Computed values

Li2O3Ru (space group Immm, #71) / MACE-MPA-0 (machine-learned potential) / polycrystalline shear modulus in the Voigt-Reuss-Hill approximation 54.13 GPa / polycrystalline Young's modulus (Hill) 140.4 GPa / isotropic Poisson ratio (VRH) 0.297 / longitudinal wave speed c_L in a polycrystal 6.155 km/s / transverse wave speed c_T in a polycrystalline solid 3.308 km/s / Debye temperature derived from elastic moduli 526.4 K
O3SnZr (space group P4mm, #99), +1% uniaxial strain along [110], other dimensions held / MACE-MPA-0+D3(BJ) (machine-learned potential) / E(ε) − E(0) 0.853 meV/atom / uniaxial stress (+ tensile, − compressive) 1.826 GPa
Cr2TiV5 (space group I4/mmm, #139), on the lattice of TiV5W2 / DFT (r2SCAN) (remark: doubtful) / net magnetic moment μ 0.18 μB/atom
Ge4Pd3Sr2Zn (space group P-4m2, #115) / MS1 / atomic volume 19.7 A^3/atom
In2MgS2Se2 (space group C2, #5) / MACE-MPA-0+D3(BJ) (machine-learned potential) / heat of formation -0.82 eV/atom
AuLiO4Sr2 (space group P4/mmm, #123), +2% biaxial strain in the (001) plane / DFT (r2SCAN) / conduction-band effective mass 1.01 m_0
Al3Cu2Pd (space group P4/mmm, #123), +0.8% biaxial strain in the (001) plane / revTPSS / density of electronic states g(E) within roughly 0.2 eV on either side of the Fermi level 0.249 states/eV per atom
In2S3 (space group P2_1/m, #11) / SOGGA / compression modulus 39 GPa; vs observed: In2S3 (I41/amd): bulk modulus = 57 GPa (powder, 300 K, synchrotron X-ray diffraction in a diamond anvil cell)